Simulation summary

Compound  Symmetry  Case  Method  Remark  Result  measured
Zn3CdSe4O12  P-1  -  DFT (LDA)  doubtful  electron effective mass m* 1.56 m_e  -
rock-salt LiBr  Fm-3m  neutral Li vacancy, 54-atom cell  DFT-PBE  -  mean outward NN displacement Δr around the defect 0.082 Å; largest displacement of a host atom 0.082 Å  -
Sn2Pt2S7Se  Cm  isolated sheet, 1 layer  HSE06@PBE  doubtful  electron affinity (EA) 4.47 eV  -
CaNiZnP2 (calcium nickel zinc phosphide)  I-4m2  Pt-on-Ni substitution, 1 in 5  DFT-PBE  doubtful: it includes the strain energy of another functional's geometry  substitutional energy -0.20 eV  -
TaCrC2  P-6m2  (11-20) surface, 5.4 Å film  DFT-PBE  doubtful  mean nearest-neighbour distance 2.005 Å; film thickness (nucleus to nucleus) 3.975 Å; shortest interatomic distance 1.979 Å  -
Ti2Nb3CN4(010) surface  Immm  4.3 Å film  DFT-PBEsol  -  work function φ 3.05 eV  -
Sn2SiGeO8  Cmmm  -  DFT-PBEsol  -  length of lattice vector a 6.362 Å; b 6.491 Å; lattice constant c 6.021 Å; volumetric mass density 6.226 g/cm3; mean nearest-neighbour distance 1.865 Å; average nearest-neighbor distance around Sn (CN = 6) 2.045 Å  -
CsKNO8Br  F222  -  vdW-DF  -  computed bandgap 0.00 eV  -
ordered Cd0.5Zn0.5Se(11-20) surface  P3m1  4.1 Å film  r2SCAN+D4  -  computed bandgap 2.88 eV  bulk Cd0.5Zn0.5Se (alloy, F-43m): band gap = 2.1 eV (experimental value quoted from Adachi's 2009 compilation)
HfTiN (hafnium titanium nitride)  Cmmm  -  DFT-PBE  -  length of lattice vector a 7.035 Å; b 7.542 Å; lattice constant c 3.153 Å  -
CoNiSi4 (cobalt nickel silicide)  R-3m  Pt-on-Co substitution, 1 in 4  DFT-PBEsol  -  length of lattice vector a 3.816 Å; lattice constant c 18.70 Å; ⟨d⟩ from the doped site to its 8 NNs 2.438 Å; per-atom volume change ΔV/V0 3.536 %  -
LaNi2Si2 (lanthanum nickel silicide)  I4/mmm  -  DFT-PBEsol  -  formation enthalpy -0.83 eV per atom  -